First-principles data

In2CuCrS4 (Amm2) by LDA → net magnetization 0.6 μ_B/atom
Fe$_{8}$Ag (I4/mmm, tetragonal) by r2SCAN → net magnetization 2.4 μ_B/atom
MnSb$_{4}$Se$_{7}$ (C2/m, monoclinic), spiral order, spins rotating in 120° steps by LDA+U → net magnetization 0.0 μ_B/atom
PtPd$_{2}$Ni$_{6}$ (C2/m, monoclinic) by PBEsol → net magnetization 0.6 μ_B/atom
Mn$_{2}$CuC (R$\bar{3}$m, rhombohedral) by r2SCAN → net magnetization 1.4 μ_B/atom
Co2PtCu4 (Imm2) by r2SCAN → net magnetization 0.6 μ_B/atom
MoPt$_{4}$Se$_{10}$ (C2/m, monoclinic) by r²SCAN+rVV10 → net magnetization 0.1 μ_B/atom
KRbNaHoF$_{6}$ (F$\bar{4}$3m, cubic) by B3LYP → net magnetization 0.4 μ_B/atom
NbMo$_{2}$Se$_{4}$Te$_{2}$ (P$\bar{6}$m2, hexagonal) by TM → net magnetization 0.1 μ_B/atom
VNi8 (I4/mmm) by rev-vdW-DF2 → net magnetization 0.1 μ_B/atom
C$_{4}$H$_{12}$Cl$_{2}$CoN$_{20}$ (P4nc, tetragonal) by vdW-DF → net magnetization 0.0 μ_B/atom
WNb2Cr2N5 (Imm2) by HSE12 → net magnetization 0.5 μ_B/atom
MgLa$_{2}$VO$_{6}$ (R$\bar{3}$, rhombohedral) by PBEsol → net magnetization 0.1 μ_B/atom
Mg$_{6}$MnAs$_{2}$ (P3, trigonal) by r2SCAN → net magnetization 0.4 μ_B/atom
Cs$_{2}$NpCl$_{6}$ (Fm$\bar{3}$m, cubic) by LDA+U → net magnetization 0.3 μ_B/atom
Mn3Ir13 (Amm2) by HSE06 (remark: not the ground state) → net magnetization 0.7 μ_B/atom
Mn$_{2}$Fe$_{3}$Al$_{4}$ (P$\bar{3}$m1, trigonal), pressure: 4 GPa by PBEsol+SOC → net magnetization 0.7 μ_B/atom
SnVS2Se2 (P-3m1) by LDA → net magnetization 0.1 μ_B/atom
Hf2MoTiO8 (hafnium molybdenum titanium oxide) (C222) by optPBE-vdW → net magnetization 0.2 μ_B/atom
NiMoF6 (R-3), -1.2% uniaxial strain along [0001] by PBEsol → net magnetization 0.0 μ_B/atom
VHfS$_{2}$Se$_{2}$ (P$\bar{3}$m1, trigonal) by LDA → net magnetization 0.1 μ_B/atom
Mn$_{2}$Au$_{3}$ (I4/mmm, tetragonal) by WC → net magnetization 1.6 μ_B/atom
Pt2Zr2MoWS12 (C2) by TASK → net magnetization 0.1 μ_B/atom
BaFeSeO6 (#149), using the BaFeTeO6 cell parameters by PBEsol → net magnetization 0.2 μ_B/atom
MnCo$_{5}$ (Cmmm, orthorhombic) by PBEsol → net magnetization 1.6 μ_B/atom
CoNi8 (I4/mmm) by r2SCAN → net magnetization 0.8 μ_B/atom
MgTaCo$_{2}$ (Fm$\bar{3}$m, cubic), same cell size and shape as MgTaRu$_{2}$ by HSEsol → net magnetization 0.6 μ_B/atom
Ca2NiO4 (I4/mmm), spins ferromagnetic by PBEsol → net magnetization 0.1 μ_B/atom
MnFeGe$_{2}$ (P4/mmm, tetragonal) by OFR2 (remark: doubtful) → net magnetization 0.2 μ_B/atom
TiCo$_{3}$ (R$\bar{3}$m, rhombohedral) by PBEsol → net magnetization 0.7 μ_B/atom
Tl$_{2}$MnF$_{5}$ (P4/mmm, tetragonal) by HSE06 → net magnetization 0.5 μ_B/atom
CoFe (R$\bar{3}$m, rhombohedral) by mBEEF → net magnetization 2.2 μ_B/atom [experiment: CoFe (Pm-3m): net moment = 2.42 μB/atom (at room temperature, by vibrating sample magnetometry, on an annealed powder)]